[PBE] RbK2Mn2F7 in I4/mmm, #139, +1.5% biaxial strain in the (001) plane (remark: not the ground state; without LO-TO splitting): highest optical phonon frequency at Γ = 396 cm-1
[PBEsol] BaSrTi2O6 in P4/mmm, +1.5% biaxial strain in the (100) plane (remark: doubtful): harmonic mean of the directional hole effective masses = 1.167 m₀
[r2SCAN+D3(BJ)] tin dioxide in P63mc, #186: mean atomic volume = 12.8 Å^3/atom [lab value: SnO2 (P42/mnm): volume 11.92 Å³/atom (diffraction)]
[PBEsol] selenium in C2/m, #12, at 6 GPa: calculated band gap = 0.00 eV [lab value: Se (gray, helical chains, P3121) at ambient pressure: band gap 1.84 eV]
[PBEsol] B2 NiGa in Pm-3m, #221, on the lattice of NiAl: mean density of states in a window of roughly ±0.2 eV centred on EF = 0.423 states/eV per atom, mean Fermi speed = 7.408 10⁵ m/s, maximum local spin moment = 0.000 μ_B, orientationally averaged unscreened plasma frequency = 7.324 eV, ⟨ρλ⟩ (orientational average) = 7.028 10⁻¹⁶ Ω m²
[PBE] Na3H6TaO7 in R3, #146, +2.4% biaxial strain in the (0001) plane: mean atomic volume = 10.7 Å^3/atom
[PBEsol] ordered Hf0.5Zr0.5O2 in I41/a, #88, +1.5% uniaxial strain along [001]: calculated band gap = 4.27 eV
[PBE+D2] Nb2O3Se in P3m1, #156, -3% biaxial strain in the (0001) plane: calculated band gap = 0.00 eV